Simulation summary

DFT (PBEsol) predicts that AlB2-type ScB2 (space group P6/mmm) (at 12 GPa) has a mean atomic volume of 9.3 A^3/atom. When ScB2 (P6/mmm) at ambient pressure is measured, the volume is 10.08 Å³/atom (diffraction).